The (010) surface of Mg4Se3Te [Cm] (10.7 Å film) was studied in PBEsol, where its calculated energy gap equals 2.44 eV. A neutral O vacancy in spinel CdIn2O4 [Fd-3m] (28-atom cell) was studied in PBE, where its calculated energy of the lowest unoccupied state relative to the highest occupied state equals 0.116 eV. Within PBEsol, the (010) surface of Ag3SnP7 [P21/m] (5.5 Å film) is found to have a work function of 5.31 eV. Indium at the zinc position (InZn) in orthorhombic Mg<sub>3</sub>Zn<sub>2</sub>O<sub>5</sub> [Immm] (on 1 of 10 sublattice sites) was studied in r2SCAN, where its calculated maximum gap around the Fermi energy equals 3.092 eV and its calculated energy of the lowest unoccupied state relative to the highest occupied state equals 0.000 eV. Within SevenNet-0 (machine-learned potential), arsenic at the silicon position (AsSi) (next to 1 Ge and 3 Si) in trigonal GeSi<sub>2</sub> [P-3m1] (-1.2% biaxial strain in the (0001) plane (cubic {111}), 1 in 36 substituted) is found to have a substitution energy E<sub>sub</sub> of -0.05 eV. Within SevenNet-l3i5 (machine-learned potential), HfMoN2 [P-6m2] (remark: without LO-TO splitting) is found to have a highest optical phonon frequency at Γ of 538 1/cm. Within HSE06@PBE, α-GeS is found to have a calculated energy gap of 1.66 eV. Measurements on it find a band gap of 1.65 eV (orthorhombic, direct). Within PET-MAD-S 1.6 (machine-learned potential), a (11-20) slab of rhombohedral CdZnAsI [R3m] (d<sub>slab</sub> = 6.6 Å) is found to have a specific surface energy of 0.25 J/m^2. Within PBE, a (110) slab of monoclinic Ga<sub>2</sub>NAs [C2/m] (d<sub>slab</sub> = 10.2 Å) is found to have a D(E) averaged from about 0.2 eV below to about 0.2 eV above E<sub>F</sub> of 0.383 states/eV per atom. Within PBEsol, Si substituting for N (next to 3 Ge and 1 Sn) in SnGe2N4 [Imma] (1 in 16) is found to have a substitution energy E<sub>sub</sub> of 1.88 eV. Within vdW-DF-cx, rhombohedral Mg<sub>2</sub>Cd<sub>2</sub>HgTe<sub>5</sub> [R3m] (remark: doubtful: it includes the strain energy of another functional's geometry) is found to have a formation energy of -0.49 eV/atom. Within PBEsol, a (010) slab of orthorhombic HfTiSi<sub>4</sub> [Amm2] (d<sub>slab</sub> = 5.4 Å) is found to have a D(E) averaged from about 0.2 eV below to about 0.2 eV above E<sub>F</sub> of 0.753 states/eV per atom. The (010) surface of InGa2Al2As5 [Cm] (6.2 Å film) was studied in HSE06, where its calculated min. direct gap equals 1.206 eV. Within LDA, a (11-20) slab of rhombohedral Sn<sub>2</sub>CGe [R3m] (d<sub>slab</sub> = 3.9 Å) is found to have a specific surface energy of 0.64 J/m^2. A (010) slab of orthorhombic BaAl<sub>2</sub>Si<sub>2</sub> [Pnma] (d<sub>slab</sub> = 8.5 Å) was studied in PBE, where its specific surface energy equals 0.77 J/m^2. Si2CGe [Pmm2] was studied in r2SCAN, where its a equals 3.463 Å, its b-axis length equals 3.540 Å and its unit-cell edge length c equals 5.065 Å. Within PBE0@PBE, a (110) slab of tetragonal MgCdTe<sub>2</sub> [I-42d] (d<sub>slab</sub> = 9.1 Å) is found to have a CBM depth below vacuum of 3.01 eV. Within r2SCAN, tetragonal Na<sub>2</sub>AgCuI<sub>4</sub> [P-42m] is found to have a calculated energy gap of 2.21 eV. Within PET-OMat-S (machine-learned potential), a neutral interstitial H atom in W2SSeTe2 [P3m1] (24-atom supercell, referenced to the pure elements) (remark: doubtful: it includes the strain energy of another functional's geometry) is found to have an energy of formation of 0.41 eV. Within PBE+D3(BJ), rhombohedral In<sub>2</sub>TeSe [R3m] is found to have an a of 4.189 Å, a unit-cell edge length c of 50.74 Å, a mass per unit volume of 5.636 g cm⁻³, an avg. NN distance r<sub>NN</sub> of 2.755 Å and a mean layer spacing of 8.457 Å. Silicon at the phosphorus position (SiP) (site 2 of 4) in monoclinic GaAl<sub>4</sub>P<sub>4</sub>As [Cm] (on 1 of 12 sublattice sites) was studied in PET-OMAD-S (machine-learned potential), where its substitution energy E<sub>sub</sub> equals 2.28 eV. orthorhombic CdAsP [I2<sub>1</sub>2<sub>1</sub>2<sub>1</sub>] was studied in PET-OMAD-S (machine-learned potential), where its V/N equals 23.2 Å³/atom. Within LDA, β-Si<sub>3</sub>N<sub>4</sub> [P6<sub>3</sub>/m] is found to have a V/N of 10.3 Å³/atom. Experiment gives it a volume of 10.39 Å³/atom (150 K, diffraction). A neutral Nb vacancy in A15 Nb3Si [Pm-3n] (32-atom cell) was studied in PBE (remark: doubtful), where its D(E) averaged from about 0.4 eV below to about 0.4 eV above E<sub>F</sub> equals 0.929 states/eV per atom.